DFT results

LDA predicts that Cd6SSe5 (Cm) has a computed min. direct gap of 0.471 eV.

RPBE+SOC predicts that HfTaN2 (P-6m2) has a density of electronic states g(E) within roughly 0.2 eV on either side of the Fermi level of 0.319 states/eV per atom and a ⟨vF⟩ of 4.887 10⁵ m/s.

HSE06@PBE gives BN (P-6m2) (at 2 GPa) a computed min. direct gap of 5.758 eV. In experiments on BN (hexagonal layered, P63/mmc), the smallest direct gap is 6.36 eV (film, 300 K, photocurrent excitation spectroscopy).

r2SCAN gives Rb2CoF5 (C2/m) a maximum site-projected spin moment of 3.200 Bohr magnetons.

PBE gives Zr3TiN4 (P4/mmm) (-0.75% biaxial strain in the (001) plane) a computed bandgap of 0.00 eV.

HSE06@PBE gives Al3PAs2 (P3m1) (+1% biaxial strain in the (11-20) plane) a computed min. direct gap of 2.594 eV.

LDA predicts that Ta2O5 (I4/mmm) has a mean atomic volume of 18.6 Å3/atom. Measurements on Ta2O5 (Pmmm) find a volume of 12.73 Å³/atom (diffraction).

MACE-MPA-0 (machine-learned potential) gives Ti4InAlP2 (P-6m2) a mean atomic volume of 17.4 Å3/atom.

PBEsol gives K2SnBr6 (P21/c) (-1.5% biaxial strain in the (001) plane) a strain energy Es of 0.605 meV/atom and an average in-plane stress (tensile positive) of -0.169 GPa.

PW91 predicts that alpha-quartz GeO2 (P3221) (remark: doubtful: it includes the strain energy of another functional's geometry) has an energy difference ΔE with respect to the Fd-3m phase of -141.5 meV/atom.

HSE06 gives a sheet of CdZnCl4 (+1% biaxial strain in its plane) a computed min. direct gap of 5.447 eV.

MACE-MPA-0 (machine-learned potential) predicts that Li3PS4 (I-42m) (-0.75% (110) biaxial strain) has a mean atomic volume of 19.6 Å3/atom.

PET-OMAD-S (machine-learned potential) predicts that Ti2VCN2 (Imm2) has an incompressibility of 272 GPa.

PBEsol predicts that SrZrO3 (P4mm) (remark: doubtful: it includes the strain energy of another functional's geometry) has an energy difference ΔE with respect to the Pm-3m phase of -5.55 meV/atom.

PBE gives Sn2CO6 (C222) a lowest zone-center optical phonon frequency (negative if imaginary) of -169.5 cm-1.

WC gives TiSiC2 (P3m1) (remark: doubtful) an effective mass of electrons of 0.81 m_0.

r2SCAN gives Bi2FeAlO6 (R3) a maximum site-projected spin moment of 4.098 Bohr magnetons.

PBEsol predicts that Ca2Cr2O5 (Pbam) (-1% biaxial strain in the (001) plane) (remark: not the ground state) has a maximum site-projected spin moment of 2.156 Bohr magnetons, a strain energy Es of 1.215 meV/atom and an average in-plane stress (tensile positive) of -1.642 GPa.

PBE gives LiLaBi2O7 (I-4m2) (strained +3.6% in shear between [100] and [001]) (remark: doubtful) a density of electronic states g(E) within roughly 0.4 eV on either side of the Fermi level of 0.164 states/eV per atom.

PBE+D3(BJ) predicts that SnPtS4 (P-3m1) (+0.75% (0001) biaxial strain) has a mean atomic volume of 20.1 Å3/atom.

MACE-MPA-0 (machine-learned potential) gives LiScO2 (R-3m) a Debye temperature from elastic wave velocities of 674.3 K.

r2SCAN gives BaCo2CN (Fmmm) (+3% (001) biaxial strain) a density of electronic states g(E) within roughly 0.2 eV on either side of the Fermi level of 0.537 states/eV per atom.

PBEsol gives NbSiC2 (P3m1) (uniaxially strained by +1.5% along [1-100]) a density of electronic states g(E) within roughly 0.4 eV on either side of the Fermi level of 0.406 states/eV per atom, a strain energy Es of 2.301 meV/atom and a σ_uniaxial (tensile > 0) of 4.326 GPa.

r2SCAN+D3(BJ) predicts that W2Se3S (R3m) has a ρ_calc of 8.838 g cm⁻³, a mean NN distance of 2.475 angstrom, a unit cell dimension a of 6.536 angstrom and a lattice constant c of 19.40 angstrom.

PBEsol predicts that Nb2AlNi (Pmm2) (at 8 GPa) has a unit cell dimension a of 2.746 angstrom, a lattice parameter b of 4.439 angstrom, a lattice constant c of 4.754 angstrom, a ρ_calc of 7.779 g cm⁻³, a mean NN distance of 2.670 angstrom and a ⟨d⟩ from the Nb site to its 12 NNs of 2.744 angstrom.

PBE predicts that MgCd3Zn4O8 (P3m1) (+1.5% biaxial strain in the (0001) plane) has a perpendicular strain ε⊥ along the (0001) normal of -1.364 %.

r2SCAN predicts that PtNi3Si2 (P-3m1) (remark: doubtful: it includes the strain energy of another functional's geometry) has a formation energy from the elements of -0.49 eV atom⁻¹.

PBE gives Co4Ti4Si7 (I4/mmm) a mean atomic volume of 12.8 Å3/atom.

SevenNet-l3i5 (machine-learned potential) gives Na4Mn4PAs3 (P4mm) (remark: doubtful: it relaxed to a cell whose proportions differ from the given one's by over 8%) an incompressibility of 18 GPa.

GW (G0W0 from PBE) gives ZrO2 (P42/nmc) (uniaxially strained by -0.75% along [110]) a computed bandgap of 5.59 eV. Measurements on unstrained ZrO2 (tetragonal, P42/nmc) find a band gap of 5.8 eV.

PBEsol gives a 2D slab of HfZrP2Cl2 (remark: doubtful) an electron affinity χ of 4.62 eV.

MACE-MPA-0 (machine-learned potential) gives YScTa2Ga4As4 (C222) (uniaxially strained by +1% along [100]) a mean atomic volume of 17.2 Å3/atom.